Formula; Symmetry; Case; Theory; Remark; Result; observed
La4Y4SnGe3C2; No. 38; -; MACE-MPA-0 (machine-learned potential); -; bulk elastic modulus 58 GPa; -
intermetallic TaNb2Mn3; No. 123; -; GGA-PBEsol; -; DOS near EF (about ±0.4 eV) 0.460 states/eV per atom; -
Ir2AgCu3Al2; R3m; +2% biaxial strain in the (0001) plane; TPSS; -; DOS near EF (about ±0.2 eV) 0.430 states/eV per atom; -
Fe6Si; R-3m; spins ferromagnetic; GGA-PBEsol; -; magnetization M 1.67 Bohr magnetons per atom; -
TiSe; Pnma; -3.6% biaxial strain in the (001) plane, other dimensions held; LAK; -; DOS near EF (about ±0.2 eV) 0.457 states/eV per atom; -
Sr2HfZrP4; Cmmm; P2/m order with 62% unlike pairs; r²SCAN; -; "DOS near EF (about ±0.4 eV) 0.221 states/eV per atom; total energy minus that of the P2/m configuration in which 46% of pairs are unlike 355.6 meV/atom"; -
intermetallic NbIr2; No. 12; -; HISS; -; computed Eg 0.00 eV; -
intermetallic TiCu3; No. 225; -; EAM (force field); -; lowest Γ-point phonon frequency excluding acoustic modes (imaginary reported as negative) 172.6 cm^-1; -
L12 Pt3Sn; Pm-3m; -1% uniaxial strain along [111]; r²SCAN; -; "lattice parameter a 4.022 angstrom; density ρ 17.97 g/cm^3; ⟨dNN⟩ 2.831 angstrom; shortest center-to-vertex distance in the Pt coordination polyhedron 2.831 angstrom; longest Pt bond length in the first coordination shell 2.857 angstrom; mean transverse normal strain 0.364 %"; unstrained Pt3Sn (L1_2, Pm-3m): a = 4.01 Å (298 K)
CuPN2; I-42d; -2.4% biaxial strain in the (001) plane; GGA-PBEsol; -; "photon energy at which the absorption coefficient reaches 10 μm⁻¹ 3.073 eV; reflectivity R(λ = 589 nm) 23.16 %; n(589 nm) 2.856; optical constant k at λ = 589 nm 0.001; n(193 nm) 2.218; optical constant k at λ = 193 nm 0.886"; -
rubidium hafnium sulfide (Rb4HfS4); No. 121; -; HSE; -; formation energy per atom -1.41 eV per atom; -
tungsten tantalum selenide (W2TaSe6); No. 8; on the lattice of W2VSe6; r2SCAN+D3(BJ); -; computed Eg 0.00 eV; -
Lu2Si2O7; C2/m; at 3 GPa; r²SCAN; -; me* 0.48 m_0; -
intermetallic Cr7Sn; No. 200; -; LDA; -; "DOS near EF (about ±0.2 eV) 0.960 states/eV per atom; Voigt–Reuss–Hill shear modulus 97.64 GPa; modulus of elasticity (Hill average) 253.8 GPa; C11 396.5 GPa; C12 118.6 GPa; C44 76.87 GPa"; -
scandium hafnium gold silicide (ScHfAu4Si2); No. 38; -1.6% biaxial strain in the (001) plane; HSE12s+SOC; -; computed Eg 0.00 eV; -
intermetallic Ba4PtAg; No. 12; -; r2SCAN+rVV10; -; average volume per atom 47.6 Å³/atom; -
Hf2TiSiO8; No. 10; -; LDA; -; computed Eg 2.06 eV; -
MgLaNO; Pca21; -; SevenNet-0 (machine-learned potential); -; lowest Γ-point phonon frequency excluding acoustic modes (imaginary reported as negative) 89.00 cm^-1; -
C7H8N4Te; No. 4; -; rVV10; doubtful: the cell isn't fully relaxed; computed Eg 1.38 eV; -
C6H13ClN2; No. 36; at 3 GPa; r2SCAN+D4; -; average volume per atom 7.0 Å³/atom; C6H13ClN2 (Cmc21) at ambient pressure: volume = 8.37 Å³/atom (120 K, diffraction)
TiRhPtCu; Pmmm; -; GGA-PBEsol; -; "transverse acoustic velocity vT in polycrystalline form 2.935 km s⁻¹; Debye temperature from elastic wave velocities 409.1 K"; -
GeSi3; P-4m2; -; GGA-PBEsol; -; computed minimum direct band gap 0.513 eV; -
BN; No. 187; +3% uniaxial strain along [1-100]; LDA (VWN); -; computed minimum direct band gap 4.169 eV; BN (hexagonal (layered), P63/mmc): smallest direct gap = 6.42 eV (film, 300 K, photocurrent excitation spectroscopy)
C8H6S2; No. 14; -; GW (G0W0@PBEsol); -; computed minimum direct band gap 4.454 eV; -
intermetallic Au2Bi3; No. 194; -; HSE; -; "C33 100.1 GPa; C44 3.95 GPa; polycrystalline Poisson's ratio ν (Hill average) 0.466; longitudinal acoustic velocity (polycrystalline average) 2.572 km s⁻¹; transverse acoustic velocity vT in polycrystalline form 0.652 km s⁻¹; Debye temperature from elastic wave velocities 73.61 K"; -
hafnium selenide (HfSe); No. 194; -; HSE; doubtful; ⟨vF⟩ 6.867 10⁵ m/s; -
Al8PAs3Sb4; No. 5; -; GGA-PBEsol; doubtful; me* 0.32 m_0; -
intermetallic NbIrPb; No. 216; -; HSE; -; "density ρ 13.35 g/cm^3; ⟨dNN⟩ 2.709 angstrom; lattice parameter a 6.257 angstrom; average distance from the Pb site to its 4 nearest neighbors 2.709 angstrom"; -
Pd2CdIn5; Amm2; at 1 GPa; PET-OMAD-S (machine-learned potential); -; average volume per atom 20.4 Å³/atom; -
Cu2SiSe3; No. 9; -; r²SCAN; -; computed minimum direct band gap 0.697 eV; -
intermetallic Sc2Cu2Ga; No. 127; -1.2% uniaxial strain along [110]; r²SCAN; -; "lattice parameter a 6.868 angstrom; lattice parameter c 3.556 angstrom; density ρ 5.678 g/cm^3; ⟨dNN⟩ 2.574 angstrom; shortest center-to-vertex distance in the Ga coordination polyhedron 2.700 angstrom; longest Ga bond length in the first coordination shell 2.723 angstrom"; -
Sr6SSe3Te2; No. 12; -; SevenNet-l3i5 (machine-learned potential); -; formation energy per atom -1.95 eV per atom; -